Compound	Space group	Case	Functional	Remark	Result	measured
Ru2GeSi	Pmn21, No. 31	lattice parameters set to Ni2GeSi values	PBEsol	-	⟨dNN⟩ 2.356 Å; Ru-site bond length averaged over the 10 nearest neighbours 2.514 Å	-
CsLiH4SO5	Cm, No. 8	(001) in-plane biaxial strain of +3%	PET-OMat-S+D3(BJ) (machine-learned potential)	-	volume 12.9 Å3/atom	unstrained CsLiH4SO5 (Cm): volume 12.84 Å³/atom (diffraction)
CsLi3S2	P-3m1, No. 164	(0001) in-plane biaxial strain of -1%	HSE06@PBE	-	theoretical minimum direct band gap 3.829 eV	-
In4S	P-421c, No. 114	-	PBEsol	-	length of lattice vector a 6.126 Å; crystal density 6.693 g/cm³; ⟨dNN⟩ 2.873 Å	-
Zn2In3AlO8	R-3m, No. 166	-	PBEsol+U	-	theoretical bandgap 1.72 eV	-
CrVN2Cl2	P-6m2	-	rev-vdW-DF2	not the ground state	length of lattice vector a 3.214 Å; unit cell dimension c 10.48 Å; crystal density 3.573 g/cm³; ⟨dNN⟩ 2.062 Å	-
TiBr2	-	sheet, +2.4% uniaxial strain along the shortest lattice vector, other dimensions fixed	r2SCAN	-	⟨dNN⟩ 2.603 Å; distance between the outermost atomic planes 3.758 Å; shortest Br–neighbor distance in the first coordination shell 2.577 Å; longest Br–X distance (X = first-shell neighbor) 2.854 Å	-
HfSiC2	R3m, No. 160	-	PBE0	-	theoretical minimum direct band gap 2.773 eV	-
ScAl3O6	Cm, No. 8	-	PBEsol	-	theoretical bandgap 4.17 eV	-
Mo2CoS4	C2/m	+1.5% biaxial strain in the (001) plane	GFN1-xTB (tight binding)	-	density of states N(E) averaged over approximately EF ± 0.2 eV 0.827 states/eV per atom; strain energy 3.718 meV atom⁻¹; mean in-plane stress (negative in compression) 1.913 GPa	-
LaMn2Li3	P6/mmm, No. 191	+2.4% uniaxial deformation along [1-100]	PBEsol	-	volume 19.0 Å3/atom	-
w-BN	-	-	r2SCAN	-	theoretical bandgap 5.75 eV	BN (h-BN, P63/mmc): band gap 6.1 eV